Calculated properties

RbPb2Cl5 (space group No. 14) by PBE+D3 => computed least direct gap 3.76 eV; vs experimental value: band gap 4.83 eV (monoclinic)
Li2MoO3(TeO3) (space group No. 14), with r2SCAN cell and atomic positions by hybrid DFT (HSE06) => computed band gap 4.3 eV
Cs2W3O9(TeO3) (space group No. 173) by r2SCAN+rVV10 => isotropic shear modulus 34.4 GPa, isotropic Young's modulus 87.5 GPa, isotropic Poisson's ratio 0.273, elastic constant C11 170 GPa, elastic constant C12 67.1 GPa, elastic constant C13 34.7 GPa
rock-salt YSb (space group No. 225) by BEEF-vdW => volume 30 Å³/atom; vs experimental value: volume 29.28 Å³/atom (diffraction)